Crystal, Space group, Case, Functional, Result, experiment
rhombohedral Cd₃S₂Se, R3, -, HSE06, computed width of the largest electronic gap close to E_F 1.913 eV; computed occupied-unoccupied gap 1.913 eV, -
Rb2KInF6, I4/m, "Sc substituting for In, 1 in 4", evGW0@r2SCAN, computed width of the largest electronic gap close to E_F 9.986 eV; computed occupied-unoccupied gap 9.986 eV, -
LiNbO3-type magnesium metatitanate, R3c, "point defect W_Mg, site fraction 1/8", HSE06, computed width of the largest electronic gap close to E_F 3.250 eV; computed occupied-unoccupied gap 1.654 eV; total magnetic moment per cell 2 μ_B, "undoped MgTiO3 (geikielite, R-3): band gap = 3.7 eV"
2H-tungsten disulphide, -, "point defect Ru_W, site fraction 1/8", HSE06+D3(BJ), computed width of the largest electronic gap close to E_F 0.238 eV; computed occupied-unoccupied gap 0.238 eV; total magnetic moment per cell 2 μ_B; largest on-site spin moment 0.839 μ_B, "undoped WS2 (P63/mmc): band gap = 1.35 eV (indirect, bulk)"
wolframite-type gallium tantalate, -, "point defect C_O (next to 2 Ga and 1 Ta), C doping level: 3.12%", HSE06, computed width of the largest electronic gap close to E_F 3.192 eV; computed occupied-unoccupied gap 3.192 eV, "undoped GaTaO4 (P2/c): band gap = 4.61 eV (powder, diffuse reflectance)"
rhombohedral LaOH, R3̄m, "neutral point defect Liᵢ, supercell size: 24 atoms", DD-r2SCANH, computed width of the largest electronic gap close to E_F 3.057 eV; computed occupied-unoccupied gap 1.376 eV; total magnetic moment per cell 1 μ_B; largest on-site spin moment 0.029 μ_B, -
tetragonal Cu₂ZnSnS₄ (copper zinc tin sulfide), I4̄2m, "point defect Ru_Cu, site fraction 1/8", HSE06, computed width of the largest electronic gap close to E_F 0.790 eV; computed occupied-unoccupied gap 0.790 eV; total magnetic moment per cell 3 μ_B; largest on-site spin moment 2.020 μ_B, -
monoclinic KTaO₃ (KTO), C2/m, -, RS-DDH, computed width of the largest electronic gap close to E_F 6.045 eV; computed occupied-unoccupied gap 6.045 eV, "KTaO3 (perovskite, Pm-3m): band gap = 3.5 eV"
monoclinic cadmium mercury zinc sulfide Cd₄HgZn₂S₇, Cm, "point defect P_S (site 3 of 7), site fraction 1/21", HSE06, computed width of the largest electronic gap close to E_F 1.832 eV; computed occupied-unoccupied gap 0.000 eV, -
hexagonal GST-147, P3̄m1, "point defect Ag_Sb (site 2 of 2), site fraction 1/12", HSE06, computed width of the largest electronic gap close to E_F 0.535 eV; computed occupied-unoccupied gap 0.000 eV, "GeSb4Te7 (amorphous): optical gap = 0.5 eV (film, optical transmission)"
monoclinic scandium cadmium indium oxide Sc₃Cd₂InO₈, Cm, "neutral point defect Liᵢ, supercell size: 28 atoms", LDA, computed width of the largest electronic gap close to E_F 1.718 eV; computed occupied-unoccupied gap 0.000 eV, -
orthorhombic Ag₂PbGeS₄, Ama2, -, r2SCAN, computed width of the largest electronic gap close to E_F 1.723 eV; computed occupied-unoccupied gap 1.723 eV, band gap = 1.68 eV (orthorhombic)